CsCl-type LaZn (space group Pm-3m) by r2SCAN => V/N 26.5 Å3/atom; vs expt.: volume = 26.37 Å³/atom (diffraction)
trigonal magnesium zinc oxide Mg2ZnO3 (space group P-3m1, #164), biaxial ε∥ = +1%, (11-20) plane by PBEsol => V/N 9.6 Å3/atom
trigonal SiO2 (silica) (space group P3221, #154), 9 GPa by non-SCC DFTB (tight binding) => V/N 10.3 Å3/atom; vs expt.: SiO2 (P3221) at ambient pressure: volume = 12.56 Å³/atom (diffraction)
trigonal Al4 N3 P1 (space group P3m1, #156) by r²SCAN+D3(BJ) (remark: doubtful: the cell may not be fully relaxed) => V/N 17.5 Å3/atom
hexagonal Ga2 Se1 Te1 (space group P-6m2, #187), -2% axial strain in the [1-100] direction by PBE+D3(BJ) => V/N 26.9 Å3/atom
SbTe2I (space group Pmma) by PET-MAD-S 1.6 (machine-learned potential) => V/N 37.7 Å3/atom
NbTe2 (space group P63/mmc) by r²SCAN+rVV10 => V/N 27.0 Å3/atom; vs expt.: NbTe2 (C2/m): volume = 26.20 Å³/atom (diffraction)
hexagonal indium gallium telluride InGaTe2 (space group P63mc, #186) by r²SCAN+rVV10 => V/N 33.1 Å3/atom
trigonal Cd3 Se2 Te1 (space group P-3m1, #164) by PBEsol => V/N 23.9 Å3/atom
tetragonal intermetallic IrCu2 (space group I4/mmm, #139) by CHGNet 0.3.0 (machine-learned potential) => V/N 13.1 Å3/atom
tetragonal barium titanium tin oxide Ba2TiSnO6 (space group P4/mmm, #123), biaxial ε∥ = -1.6%, (100) plane by rigid-ion Morse (force field) => V/N 13.2 Å3/atom
monoclinic Ge1 Ni4 Si3 (space group Pm, #6), biaxial ε∥ = -1.5%, (010) plane by GFN1-xTB (tight binding) (remark: doubtful: it relaxed to a cell whose proportions differ from the given one's by over 8%) => V/N 13.7 Å3/atom
monoclinic Ge2 N4 Si1 (space group P21/m, #11) by PET-OMAD-S (machine-learned potential) => V/N 11.7 Å3/atom
Ti2CrN3 (space group P-3m1) by PBEsol => V/N 9.0 Å3/atom
monoclinic C5 Ge2 Si4 Sn3 (space group Cm, #8), 1.5 GPa by PET-OMat-S (machine-learned potential) => V/N 15.5 Å3/atom
trigonal Hg6 S2 Se1 Te3 (space group P31m, #157) by PBEsol => V/N 30.4 Å3/atom
monoclinic LiBiO3 (lithium bismuthate) (space group C2/c, #15) by MACE-MPA-0 (machine-learned potential) => V/N 14.1 Å3/atom
MgZn3O4 (space group P3m1) by MACE-MPA-0 (machine-learned potential) => V/N 12.3 Å3/atom
NaTl-type lithium aluminide, +1% axial strain in the [001] direction by PET-OMAD-S (machine-learned potential) => V/N 15.8 Å3/atom
hexagonal tantalum tungsten nitride TaW2N3 (space group P-6m2, #187), +2% axial strain in the [0001] direction by PBEsol => V/N 10.4 Å3/atom
cubic nickel zinc germanide Ni2ZnGe (space group Fm-3m, #225) by PBEsol => V/N 11.7 Å3/atom
monoclinic zirconium tungsten tantalum silicide Zr2WTaSi4 (space group Pm, #6) by r2SCAN => V/N 16.1 Å3/atom
trigonal gallium aluminum phosphide GaAl2P3 (space group P3m1, #156) by PBE => V/N 20.9 Å3/atom
trigonal Pt3 S6 Se2 Zr1 (space group P3m1, #156) by PBE+D3(BJ) => V/N 19.2 Å3/atom